Computed values

MACE-MPA-0 (machine-learned potential) gives Si$_{8}$TaW$_{3}$ (Pmmm, #47) a mean atomic volume of 13.7 Å³/atom.
HSE06 hybrid DFT predicts that In3Al2P4Sb (R3m) (+4.5% biaxial strain in the (0001) plane) has a mean atomic volume of 26.8 Å³/atom.
HSE06 hybrid DFT gives delta′-NbN (P63/mmc) (+1% biaxial strain in the (11-20) plane) a mean atomic volume of 10.6 Å³/atom. Experimentally, unstrained NbN (P63/mmc) has a volume of 10.55 Å³/atom (diffraction).
GGA-PBEsol predicts that Al$_{4}$Hf$_{2}$La (I4/mmm, #139) has a mean atomic volume of 20.5 Å³/atom.